| Crystal | Space group | System | Method | Remark | Result | measured |
|---|---|---|---|---|---|---|
| GaAl₄P₄As | R3m | at 4 GPa | r²SCAN | - | calculated VBM–CBM gap 1.65 eV | - |
| YScInN3 | P3m1 | - | r²SCAN | - | calculated VBM–CBM gap 1.59 eV | - |
| SrAl₄ | I4/mmm | +3% uniaxial strain along [001] | PBE+D3(BJ) | without LO-TO splitting | maximum zone-center phonon frequency (no LO-TO splitting) 347 cm-1 | - |
| beta-Ti | - | - | WC | - | average DOS within approximately ±0.2 eV of the Fermi level 2.310 states/eV per atom; average v_F 2.967 10⁵ m/s | - |
| V₆ReO₁₂ | R3̄ | - | PBE+U | - | largest atomic spin magnetic moment 1.870 μ_B | - |
| W₂MoS₅Se | - | atomically thin sheet, -0.5% uniaxial strain along a shortest lattice vector | GGA-PBE | doubtful | EA 4.01 eV | - |
| SnPtTe₄ | P3m1 | - | PBE+D3(BJ) | - | formation energy -0.25 eV per atom | - |
| PbTaO₃ | Pm3̄m | - | MACE-MPA-0 (machine-learned potential) | without LO-TO splitting | maximum zone-center phonon frequency (no LO-TO splitting) 399 cm-1 | - |
| GeSb₂Te₄ | - | atomically thin sheet | PBE0@PBE | doubtful | EA 3.80 eV | - |
| SiGeC₁₄ | Imm2 | +1.5% biaxial strain in the (100) plane | GFN1-xTB (tight binding) | - | volume per atom 7.3 Å^3/atom | - |
| shandite-type Ni₃Sn₂S₂ | R3̄m | +1% biaxial strain in the (11-20) plane | PET-MAD-S 1.6 (machine-learned potential) | - | volume per atom 16.6 Å^3/atom | unstrained Ni3Sn2S2 (R-3m): volume = 16.19 Å³/atom (diffraction) |
| 8H-ZnS | P6₃mc | -1% biaxial strain in the (10-10) plane | PET-MAD-S 1.6 (machine-learned potential) | - | strain energy E_s 1.577 meV/atom; half-trace of the in-plane stress tensor (compression negative) -1.329 GPa | - |
| HfWN₂ | P6̄m2 | +2.4% uniaxial strain along [0001] | LDA (VWN) | - | average DOS within approximately ±0.2 eV of the Fermi level 0.140 states/eV per atom | - |
| K₂SnCl₆ | Fm3̄m | -1.2% uniaxial strain along [110] | DFT-LDA | doubtful | directional harmonic mean hole mass ⟨1/m_h*⟩⁻¹ 1.097 m_e | - |
| NaGdSSe | R3m | +3% biaxial strain in the (0001) plane | GGA-PBEsol | - | magnetic moment 1.75 Bohr magnetons per atom | - |
| SiGe | Cm | - | optB88-vdW | doubtful: it includes the strain energy of another functional's geometry | ΔE relative to the I212121 configuration 1.868 meV/atom | - |